Simulation summary

crystal, space group, case, functional, remark, result, measured
monoclinic LiYO2, P21/c, -, DFT (PBEsol), doubtful, hole effective mass (harmonic mean over directions) 1.344 m_0, -
Al3BAs4, R3m, -, PET-OMAD-S (machine-learned potential), -, V/N 20.6 Å³ per atom, -
Na2LiFeF6, P-3m1, -, PBE+U, -, elastic stiffness c11 48.02 GPa; elastic stiffness c12 15.40 GPa; elastic stiffness c13 13.30 GPa; elastic stiffness c33 118.5 GPa; elastic stiffness c44 -69.36 GPa; maximum local spin moment 4.270 μB, -
La2NiAlO6, C2/m, -, r2SCAN meta-GGA, doubtful: it includes the strain energy of another functional's geometry, ΔH_f -3.06 eV atom⁻¹, -
zincblende InAs, F-43m, +2.4% equibiaxial strain in (111), B3PW91, "doubtful: the step to a band edge, which was taken from another method's bands, may not hold here", calculated minimum direct energy gap 0.524 eV, "unstrained InAs (F-43m): band gap 0.41 eV (12 K, photoluminescence)"
ScLuAl2Se6, P2_1/c, -, rVV10, doubtful: it includes the strain energy of another functional's geometry, ΔH_f -1.11 eV atom⁻¹, -
Bi2InGaO6, P-6m2, -, HSE06@PBE, -, calculated E_g 2.34 eV, -
In2B3N5, C2, -, DFT-LDA, doubtful: it relaxed to a cell whose proportions differ from the given one's by over 8%, calculated E_g 2.39 eV, -